Simulation summary

C6H6BFO2 [P21/c] (+2% biaxial strain in the (010) plane) was studied in r2SCAN meta-GGA (remark: doubtful), where its hole mass (harmonic mean over directions) equals 3.879 m_e. CH6F6N3P [R-3m] was studied in MS-B86bl (remark: doubtful: it includes the strain energy of another functional's geometry), where its formation energy equals -1.19 eV/atom. monoclinic Sn2AuSb3 [Cm] (Imm2 order) was studied in r2SCAN meta-GGA, where its density equals 6.532 g/cm³ and its mean distance to the nearest neighbour equals 2.733 Å. tetragonal AlTlAgKS4 [I-4] was studied in PET-OMat-S (machine-learned potential), where its volume equals 27.0 Å³/atom. Within PET-OMat-S (machine-learned potential), rhombohedral NbTi3B4 [R-3m] is found to have a lowest optical phonon at the zone centre (negative if imaginary) of 147.6 cm⁻¹. orthorhombic Zr4MgN5 [Immm] (+1.5% biaxial strain in the (001) plane) was studied in PET-OMAD-S (machine-learned potential), where its energy relative to the unstrained cell equals 7.803 meV/atom and its mean in-plane stress, positive in tension equals 6.849 GPa. Within DFT (PBEsol), tetragonal Y6CdMgSi4 [P4/mmm] (remark: without LO-TO splitting) is found to have a highest zone-center phonon frequency of 232 cm-1. monoclinic Zn4CdSe2Te3 [C2/m] (at 1.5 GPa) was studied in DFT-LDA, where its density of states within about 0.2 eV of the Fermi level equals 0.287 states/eV per atom. Within WC, rhombohedral VBiF6 [R-3] (remark: doubtful: it relaxed to a cell whose proportions differ from the given one's by over 8%) is found to have a net magnetic moment of 0.25 μB/atom. Within SevenNet-l3i5 (machine-learned potential), rhombohedral CrCoY2O6 [R-3] is found to have a lowest optical phonon at the zone centre (negative if imaginary) of -94.32 cm⁻¹. Within r2SCAN meta-GGA, triclinic TaMn2CoO6 [P1] is found to have a net magnetic moment of 0.20 μB/atom. trigonal ScGe2SbTe5 [P3m1] (at 3 GPa) was studied in HSE06 hybrid DFT, where its calculated band gap equals 0.45 eV. Within OFR2, hexagonal Rh3CaGe2 [P6/mmm] (-2% uniaxial strain along [0001]) (remark: doubtful: the k-mesh, or the interpolation on it, may be too coarse) is found to have a density of states within about 0.2 eV of the Fermi level of 0.309 states/eV per atom. Within HSE06 hybrid DFT, rhombohedral potassium niobium oxide [R3m] is found to have a formation energy of -2.60 eV/atom. When KNbO3 (orthorhombic perovskite, Amm2) is measured, the formation enthalpy is -1336 kJ/mol, or -2.769 eV/atom (powder, 298 K, oxide melt solution calorimetry with thermochemical cycle). cubic boron nitride [F-43m] (+1.2% shear strain between [110] and [001]) was studied in HSE06+BSE, where its reflectance at 589 nm equals 14.77 %, its refractive index at 589 nm equals 2.248, its refractive index at 193 nm equals 2.584 and its extinction coefficient at 193 nm equals 0.000. Experiment gives unstrained BN (zincblende, F-43m) a refractive index of 2.1 (300 K). tetragonal In5Ni2Zr [I4/mmm] (+0.5% biaxial strain in the (001) plane) was studied in vdW-DF2, where its volume equals 21.4 Å³/atom.